Computed values

Formula & Symmetry & Case & Method & Remark & Result & experimental value \\
\hline
Cs2GeCl5Br & I4mm, No. 107 & - & PBEsol+D3 & - & bulk elastic modulus 19 GPa & - \\
Cu2Nb & P6/mmm, No. 191 & - & HSE06 & - & Debye characteristic temperature from elastic data 436.7 K & - \\
CaO2 & Cmcm & -1.5% biaxial strain in the (001) plane & HSEsol & - & computed direct gap E_g,dir 5.057 eV & - \\
Ir2CoTa & I-4m2, No. 119 & - & HSE12s & - & frequency of the lowest Γ-point optical mode (negative values denote imaginary frequencies) 97.82 1/cm & - \\
SbTe5 & P2/m & +3% biaxial strain in the (001) plane & OFR2 & - & cell volume per atom 32.3 Å³ per atom & - \\
ZrCrCN & R3m, No. 160 & - & rVV10 & not the ground state & DOS near E_F (about ±0.2 eV) 0.500 states/eV per atom; average Fermi velocity 3.096 10⁵ m/s; near-E_F spin polarization 55.38 %; maximum site-projected spin moment 2.380 μB & - \\
Al5GaPAs5 & P3m1, No. 156 & - & LDA & - & formation energy -0.48 eV/atom & - \\
ordered In2P0.5Sb0.5Bi & P-4m2, No. 115 & - & r2SCAN & without LO-TO splitting & ω_max(Γ) 261 1/cm & - \\
ZnAuPd & Cm, No. 8 & - & PET-OMat-S (machine-learned potential) & - & formation energy -0.37 eV/atom & - \\
sinoite (disilicon dinitride oxide) & - & - & MS1 & - & formation energy -1.69 eV/atom & formation enthalpy = -888 kJ/mol, or -1.84 eV/atom (powder, 298.15 K, Knudsen-cell mass spectrometry) \\
NiCo3Mo2 & P-6m2, No. 187 & - & PET-OMat-S (machine-learned potential) & - & formation energy 0.19 eV/atom & - \\
AlAg6Mg & P4/mmm, No. 123 & - & PET-MAD-S 1.6 (machine-learned potential) & - & Voigt–Reuss–Hill shear modulus 22.96 GPa; Young's modulus (Voigt–Reuss–Hill average) 62.74 GPa; c11 129.8 GPa; c12 38.32 GPa; c13 69.05 GPa; c33 91.87 GPa & - \\
BiAlSr2O6 & I4/m, No. 87 & - & r2SCAN+D3(BJ) & - & CBM effective mass 0.38 m0 & - \\
AgMgCa & I4mm, No. 107 & - & PET-OMat-S (machine-learned potential) & without LO-TO splitting & ω_max(Γ) 227 1/cm & - \\
CoCu5 & P4/mmm & - & HSE06 & - & magnetic moment per atom 0.35 μ_B/atom & - \\
rubidium hydrosulfide (RbHS) & P2_1/m, No. 11 & biaxial ε_∥ = -1.5%, (010) plane & r2SCAN+D3(BJ)-ATM & - & cell volume per atom 25.4 Å³ per atom & - \\
ordered Sn0.25Si0.25Ge0.5 & P3m1, No. 156 & (0001) biaxial strain, ε_∥ = +3%, ε_⊥ = 0 & r2SCAN & doubtful: the k-mesh, or the interpolation on it, may be too coarse & DOS near E_F (about ±0.2 eV) 0.043 states/eV per atom & - \\
Pd3NiSi2 & P-4m2 & - & PET-OMat-S (machine-learned potential) & - & Voigt–Reuss–Hill shear modulus 37.89 GPa; Young's modulus (Voigt–Reuss–Hill average) 105.2 GPa; c11 212.4 GPa; c12 123.6 GPa; c13 135.0 GPa; c33 203.4 GPa & - \\
ordered TaW0.5Mo0.5 & Fm-3m, No. 225 & - & r2SCAN & - & frequency of the lowest Γ-point optical mode (negative values denote imaginary frequencies) 166.7 1/cm & - \\
rhombohedral graphite (carbon) & - & biaxial ε_∥ = -2.4%, (0001) plane & GFN1-xTB (tight binding) & - & cell volume per atom 8.2 Å³ per atom & unstrained C (R-3m): volume = 8.74 Å³/atom (diffraction) \\
HgGaCl & P3m1 & - & rev-vdW-DF2 & - & formation energy -0.51 eV/atom & - \\
beta-Zn2BaAs2 & - & - & PBEsol & - & formation energy -0.66 eV/atom & - \\
Zr5Mo2 & I4/mmm & - & PBEsol & without LO-TO splitting & ω_max(Γ) 208 1/cm & - \\
IrCaGe3 & I4mm, No. 107 & - & r2SCAN+SOC & - & formation energy -0.53 eV/atom & - \\
ordered Sr0.5Ca0.5AuGa & P-3m1, No. 164 & -0.75% uniaxial strain parallel to [1-100] & AM05 & - & DOS near E_F (about ±0.2 eV) 0.565 states/eV per atom & - \\
CaAl2Te4 & I422 & - & r2SCAN & - & c13 15.35 GPa; c33 83.07 GPa; c44 19.59 GPa; ν (Hill average) 0.307 & - \\
Sn2Ir2Zn & P-3m1, No. 164 & - & MACE-MPA-0 (machine-learned potential) & - & frequency of the lowest Γ-point optical mode (negative values denote imaginary frequencies) 74.10 1/cm & - \\
Ir2FeTa & I-4m2, No. 119 & - & PBEsol & not the ground state & magnetic moment per atom 0.17 μ_B/atom & - \\
lanthanum yttrium oxide (LaYO3) & P-6m2, No. 187 & - & r2SCAN & - & cell volume per atom 20.7 Å³ per atom & - \\
Ti8Fe2ZnCd & I4/mmm & - & PET-OMat-S (machine-learned potential) & without LO-TO splitting & ω_max(Γ) 330 1/cm & - \\
AlFe2Zr2 & Immm, No. 71 & - & EAM (force field) & without LO-TO splitting & ω_max(Γ) 356 1/cm & - \\
HgZn3Se2Te2 & R3m & +2% uniaxial strain along [1-100] & Stillinger-Weber (force field) & - & cell volume per atom 26.8 Å³ per atom & - \\